DFT results

According to r2SCAN meta-GGA, GeSi₂O₆ in C2 has a volume of 12.9 Å³/atom.
At the PET-OMAD-S (machine-learned potential) level, GaSr₆N₅ in P6₃/mcm shows a volume of 20.4 Å³/atom. In experiments on GaSr6N5 (P63/mcm), the volume is 20.85 Å³/atom (173 K, diffraction).
At the DFT (PBE) level, In4Ga2P3As3 in Cm (-1% biaxial strain in the (001) plane) shows a volume of 25.9 Å³/atom.
At the PET-MAD-S 1.6 (machine-learned potential) level, LiFeP in P4/nmm (-1.5% uniaxial strain along [001]) shows a volume of 13.0 Å³/atom.
At the PET-OMat-S (machine-learned potential) level, In₃Sb in Pm3̄m shows a volume of 28.6 Å³/atom.
At the DFT-LDA level, W in Im3̄m shows a volume of 15.5 Å³/atom. When it is measured, the volume is 15.85 Å³/atom (diffraction).
According to DFT (PBE), ZnHgSTe in R3m (uniaxially strained by +0.5% along [112̄0]) has a volume of 28.1 Å³/atom.
According to DFT (PBE), TaFeBa₂O₆ in P4/mmm (without spin polarization) has a volume of 13.2 Å³/atom.
At the DFT (PBEsol) level, Hf2ZrNbO8 in Pmm2 (-1.2% uniaxial strain along [001]) shows a volume of 10.6 Å³/atom.
At the DFT (PBEsol) level, Co₆HfGe₃Si₃ in P6̄m2 (uniaxially strained by -0.75% along [112̄0]) shows a volume of 12.2 Å³/atom.
According to PET-OMat-S (machine-learned potential), PbCdSnTe3 in Cm (+4.5% uniaxial strain along [100]) has a volume of 33.8 Å³/atom.
At the DFT (PBE) level, Mo₂NbTaAs₄ in Pm shows a volume of 17.3 Å³/atom.
At the DFT-LDA level, cubic TaAgO₃ shows a volume of 12.0 Å³/atom. As measured, TaAgO3 (R3c) has a volume of 12.10 Å³/atom (diffraction).
According to Stillinger-Weber (force field), ZnCdSSe in R3m has a volume of 23.8 Å³/atom.
According to DFT (PBE), TaBiO₄ in Cmc2₁ has a volume of 14.5 Å³/atom. Experimentally, TaBiO4 (Pnna) has a volume of 13.72 Å³/atom (diffraction).
At the DFT (PBE) level, L10 ZnNi (uniaxially strained by -0.5% along [110]) shows a volume of 12.1 Å³/atom. In the lab, unstrained ZnNi (P4/mmm) shows a volume of 12.19 Å³/atom (diffraction).